Hf4Fe4Cu2Rh2AlIn3 [Fmm2] by PBEsol (remark: not the ground state) → ΔEf -0.32 eV/atom
Sc5C [R-3m], +4.5% shear strain between [11-20] and [1-100] by r2SCAN → average nearest-neighbour interatomic distance 2.754 Å, minimum first-shell distance around C 2.255 Å, d_max from C to its first coordination shell 2.303 Å
Mn2AlGa [P4/mmm] by PBEsol → density of states N(E) averaged over approximately EF ± 0.2 eV 0.527 states/eV per atom, avg. Fermi velocity vF 4.436 10⁵ m/s, spin polarization ratio near the Fermi energy -32.47 %, maximum atom-resolved spin moment 2.339 μ_B, MAE (positive for easy axis) 0.153 meV atom⁻¹, uniaxial magnetocrystalline anisotropy constant Ku (positive for easy axis) 1.927 MJ/m³
YAg2Pb2 [I4/mmm] by WC → density of states N(E) averaged over approximately EF ± 0.2 eV 0.373 states/eV per atom
CdSe [P3121] by AM05 → density of states N(E) averaged over approximately EF ± 0.2 eV 0.008 states/eV per atom
Y2Zr2Se7 [C2/m] by PBEsol → ΔEf -1.39 eV/atom
wolframite-type MgMoO4 [P2/c] by MN12-SX → theoretical direct band gap 4.231 eV [experiment: MgMoO4 (C2/m): band gap = 4.97 eV (single crystal, optical absorption edge)]
C8H24N6NiO4 [P-1] by HSE06+SOC → theoretical band gap 3.66 eV